Ba2TiSi2O8 (P4bm, tetragonal), (100) biaxial strain, ε = -1.5% by PET-MAD-S 1.6 (machine-learned potential) => volume 14.4 Å³/atom [observed: unstrained Ba2TiSi2O8 (P4bm): volume = 16.17 Å³/atom (diffraction)]
Sr3FeN3 (P63/m) by GGA-PBEsol (remark: not the ground state) => magnetic moment 0.30 μB/atom
TiNbSi4 (F222, orthorhombic) by GGA-PBE => density of states within about 0.2 eV of the Fermi level 0.252 states/eV per atom
Li2CoNiO4 (Imma), started as Imma (form 1) by r2SCAN meta-GGA => density of states within about 0.4 eV of the Fermi level 0.233 states/eV per atom, spin polarisation near the Fermi level 82.32 %, largest spin moment on one atom 0.968 μB
AlCu (P4/mmm, tetragonal) by GGA-PBE => density of states within about 0.2 eV of the Fermi level 0.318 states/eV per atom, mean Fermi velocity 9.228 10⁵ m/s, Drude plasma energy (mean over directions) 8.222 eV, Drude plasma energy (in the basal plane) 7.648 eV, Drude plasma energy (along c) 9.265 eV, resistivity times mean free path, ρλ (mean over directions) 7.939 10⁻¹⁶ Ω m²
β1-NiZn by DFT-LDA => density of states within about 0.2 eV of the Fermi level 0.294 states/eV per atom, mean Fermi velocity 7.550 10⁵ m/s
RhCu3Al8 (C2), -2.4% biaxial strain in the (001) plane by DFT-LDA => longest distance from Al to its first shell of neighbours 3.379 Å, strain normal to the (001) plane 3.368 %
CdZnSeS (Pmm2, orthorhombic), (001) plane strained biaxially by -3%, remaining dimensions unchanged by PBE+D4 => calculated band gap 1.07 eV [observed: Cd0.5Zn0.5S0.5Se0.5 (wurtzite, P63mc): band gap = 2.43 eV (film, 300 K, optical transmission)]
WMoS4, sheet by r²SCAN+rVV10 => electron affinity 4.23 eV
hexagonal close-packed Sr by GGA-PBEsol => lattice constant a 4.179 Å, lattice constant c 6.916 Å, density 2.781 g/cm³, mean distance to the nearest neighbour 4.179 Å [observed: a = 4.32, c = 7.06 Å (β (hcp), high-temperature phase), density = 2.55 g/cm³ (hcp, 521 K, X-ray)]
half-Heusler IrMnSb (F-43m, cubic), (111) biaxial strain, ε = +2.25% by MACE-MPA-0 (machine-learned potential) => volume 19.5 Å³/atom
MgCoTi2O6 (R3, rhombohedral), ε = +3.6% along [1-100], all other strain components zero by GGA-PBE (remark: doubtful) => energy relative to the unstrained cell 11.41 meV/atom
ZrNb2WN4 (Cm, monoclinic) by r2SCAN meta-GGA => density of states within about 0.2 eV of the Fermi level 0.263 states/eV per atom
NiCu (P-3m1), on the lattice of NiPt by GGA-PBEsol => magnetic moment 0.26 μB/atom
LiGaCl4 (C2/m, monoclinic), +3% strain applied along the [010] axis by PET-OMat-S+D3(BJ) (machine-learned potential) => volume 21.4 Å³/atom
ScAlTa2O8 (Imm2, orthorhombic) by DFT-LDA => electron effective mass 0.88 m_e